Computed values

Calculations on TlAsS2 [R-3m] with PET-OMat-S (machine-learned potential) (remark: without LO-TO splitting) yield a maximum zone-center phonon frequency (no LO-TO splitting) of 251 cm-1.
Calculations on cubic YCd [Pm-3m] with LDA (remark: without LO-TO splitting) yield a maximum zone-center phonon frequency (no LO-TO splitting) of 132 cm-1.
Calculations on hexagonal Ba2H3NS6 [P-62m] with PBE (remark: without LO-TO splitting) yield a maximum zone-center phonon frequency (no LO-TO splitting) of 2570 cm-1.
Calculations on L12 ScPd3 with MACE-MPA-0 (machine-learned potential) (remark: without LO-TO splitting) yield a maximum zone-center phonon frequency (no LO-TO splitting) of 193 cm-1.
Calculations on tetragonal BaPbZr2O6 [P4/mmm] with PBEsol (remark: without LO-TO splitting) yield a maximum zone-center phonon frequency (no LO-TO splitting) of 740 cm-1.
With PBEsol, we obtain for an ultrathin sheet of H2CdO2 (biaxially strained in plane by -2%) (remark: without LO-TO splitting) a maximum zone-center phonon frequency (no LO-TO splitting) of 3780 cm-1.
With PBEsol, we obtain for trigonal KTlBr2 [P-3m1] (remark: without LO-TO splitting) a maximum zone-center phonon frequency (no LO-TO splitting) of 125 cm-1.
Calculations on GeHfO4 [Cmmm] with PBE (remark: without LO-TO splitting) yield a maximum zone-center phonon frequency (no LO-TO splitting) of 774 cm-1.
Calculations on tetragonal MnFeAl2 [P4/mmm] with PET-OMat-S (machine-learned potential) (remark: without LO-TO splitting) yield a maximum zone-center phonon frequency (no LO-TO splitting) of 388 cm-1.
Calculations on rhombohedral MgI2 [R-3m] ((0001) biaxial strain, ε = -1.5%) with PBEsol+D3(BJ) (remark: without LO-TO splitting) yield a maximum zone-center phonon frequency (no LO-TO splitting) of 296 cm-1.
With PBE, we obtain for cristobalite-type BPO4 [I-4] (-0.5% uniaxial strain along [110]) (remark: without LO-TO splitting) a maximum zone-center phonon frequency (no LO-TO splitting) of 1089 cm-1.
Calculations on L10 NiZn ((001) biaxial strain, ε = +1%) with PBEsol (remark: without LO-TO splitting) yield a maximum zone-center phonon frequency (no LO-TO splitting) of 279 cm-1.
With MACE-MPA-0 (machine-learned potential), we obtain for tetragonal Pb2RuTaO6 [P4/mmm] (remark: without LO-TO splitting) a maximum zone-center phonon frequency (no LO-TO splitting) of 664 cm-1.
With PET-MAD-S 1.6 (machine-learned potential), we obtain for trigonal HfSiCSn [P3m1] (remark: without LO-TO splitting) a maximum zone-center phonon frequency (no LO-TO splitting) of 843 cm-1.
With PET-OMAD-S (machine-learned potential), we obtain for tetragonal SrN2 [I4/mmm] (keeping the CaN2 lattice) (remark: without LO-TO splitting) a maximum zone-center phonon frequency (no LO-TO splitting) of 1677 cm-1.
With SevenNet-0 (machine-learned potential), we obtain for Sn2Si3 [Cm] (-1% biaxial strain in the (001) plane) (remark: without LO-TO splitting) a maximum zone-center phonon frequency (no LO-TO splitting) of 438 cm-1.
Calculations on a sheet of MoSSe (+3% biaxial strain in its plane) with GFN1-xTB (tight binding) (remark: without LO-TO splitting) yield a maximum zone-center phonon frequency (no LO-TO splitting) of 357 cm-1.
With PBE, we obtain for Sr2OTe [R-3m] (remark: without LO-TO splitting) a maximum zone-center phonon frequency (no LO-TO splitting) of 238 cm-1.
With PBEsol, we obtain for tetragonal B2NP [P-4m2] (remark: without LO-TO splitting) a maximum zone-center phonon frequency (no LO-TO splitting) of 906 cm-1.
With PBEsol, we obtain for orthorhombic PdSb4 [Ccce] (remark: without LO-TO splitting) a maximum zone-center phonon frequency (no LO-TO splitting) of 128 cm-1.
Calculations on tetragonal Ge2ZrHfO6 [P4/mmm] with MACE-MPA-0 (machine-learned potential) (remark: without LO-TO splitting) yield a maximum zone-center phonon frequency (no LO-TO splitting) of 795 cm-1.
With PBE+D3(BJ), we obtain for 1T-NiTe2 [P-3m1] (remark: without LO-TO splitting) a maximum zone-center phonon frequency (no LO-TO splitting) of 223 cm-1.
With SevenNet-l3i5 (machine-learned potential), we obtain for rock-salt ZrAs (remark: without LO-TO splitting) a maximum zone-center phonon frequency (no LO-TO splitting) of 190 cm-1.
Calculations on tetragonal SiS2 with SevenNet-l3i5 (machine-learned potential) (remark: without LO-TO splitting) yield a maximum zone-center phonon frequency (no LO-TO splitting) of 504 cm-1. As measured, SiS2 (bulk chain structure of edge-sharing tetrahedra, Ibam) has a highest zone-centre phonon of 630 cm⁻¹ (Raman).